HfTiTa$_{2}$Si$_{8}$ (Pm), ε$_{biax}$ = -2.4% in the (001) plane | PET-OMAD-S (machine-learned potential) | volume: 14 Å³ per atom
B2 NiAl (Pm-3m), -2% biaxial strain in the (110) plane | PET-MAD-S 1.6 (machine-learned potential) | volume: 11 Å³ per atom [experiment: unstrained NiAl (Pm-3m): volume = 11.96 Å³/atom (diffraction)]
TiWCN (R3m) | r2SCAN | volume: 10 Å³ per atom
calcium oxide (CaO), ε$_{biax}$ = +2% in the (001) plane | rigid-ion Morse (force field) | volume: 14 Å³ per atom [experiment: unstrained CaO (Fm-3m): volume = 13.92 Å³/atom (298 K, diffraction)]
NiAs-type aluminum phosphide (P6$_{3}$/mmc) | PBE+D3(BJ) | volume: 16 Å³ per atom
Cd6S5Se (P3m1) | PBEsol | volume: 25 Å³ per atom
Rb$_{2}$CrSn$_{3}$O$_{9}$ (P6$_{3}$/mmc) | PBE+U | volume: 16 Å³ per atom
HfNbGe$_{2}$ (R$\bar{3}$m) | PET-OMat-S (machine-learned potential) | volume: 19 Å³ per atom
CdMnTe$_{2}$ (P3m1) | PBEsol (remark: not the ground state) | volume: 33 Å³ per atom
ordered Sc$_{0.5}$In$_{0.5}$N (P4/mmm) | PET-MAD-S 1.6 (machine-learned potential) | volume: 12 Å³ per atom
nickel oxide (NiO) (P4/nmm) | rev-vdW-DF2 | volume: 10 Å³ per atom [experiment: NiO (Fm-3m): volume = 9.12 Å³/atom (diffraction)]
Zn$_{3}$Sb$_{2}$O$_{8}$ (C2/c) | MACE-MPA-0 (machine-learned potential) | volume: 15 Å³ per atom